| compound | symmetry | system | method | volume [Å³ per atom] | lab value |
|---|---|---|---|---|---|
| Pt3SnZrSe10 | #156 | +0.8% biaxial strain in the (0001) plane | rVV10 | 24 | - |
| Hf2TiSe6 | C2/m | - | r²SCAN+D3(BJ) | 24 | - |
| Ga2AuPd | #123 | - | r2SCAN | 16 | - |
| Ba2SrRuO6 | I4/m | - | MACE-MPA-0 (machine-learned potential) | 16 | - |
| Hg6Se5Te | #164 | - | PBEsol | 24 | - |
| ZnHf8 | #139 | at 2 GPa | PET-MAD-S 1.6 (machine-learned potential) | 21 | - |
| In2PSb | #115 | - | LDA | 23 | - |
| AlGaZnS4 | #82 | - | r2SCAN | 21 | - |
| Co2Pt5Zr | #139 | - | SevenNet-l3i5 (machine-learned potential) | 15 | - |
| VMn3Se6 | R-3 | +1.6% biaxial strain in the (0001) plane | PBEsol | 18 | - |
| Ta3NaK2O9 | #164 | -2.4% biaxial strain in the (0001) plane | r2SCAN | 12 | - |
| SnFe2 | #164 | spins ferromagnetic | PBEsol | 14 | SnFe2 (P63/mmc): volume = 13.45 Å³/atom (diffraction) |
| Ba2CdS3 | Pnma | - | PET-MAD-S 1.6 (machine-learned potential) | 28 | volume = 27.77 Å³/atom (diffraction) |
| InAu2RhLa4 | #166 | at 1.5 GPa | PBEsol | 25 | - |
| Ag3Zr | #129 | - | r2SCAN | 19 | - |
| Sn4CuPt3Ba2 | #115 | at 0.5 GPa | PET-OMat-S (machine-learned potential) | 25 | - |
| ZnBePb2Se4 | #47 | - | PBEsol | 23 | - |
| Sn2Au5Cu5 | #3 | - | PBEsol | 16 | - |
| niobium digermanide | #139 | -0.75% biaxial strain in the (001) plane | HISS | 16 | - |
| Hf6C3N | #5 | - | r2SCAN | 15 | - |
| Pb3SnS4 | C2/m | C2/m order with 46% unlike pairs | r2SCAN | 26 | - |
| arsenic selenide | #12 | at 3 GPa | HSE06+D3 | 22 | As2Se3 (C2/m) at ambient pressure: volume = 23.13 Å³/atom (diffraction) |
| TlNp3 | #221 | - | HISS | 31 | volume = 26.16 Å³/atom (diffraction) |
| In4PAsBiSb | Pm | - | PBEsol | 31 | - |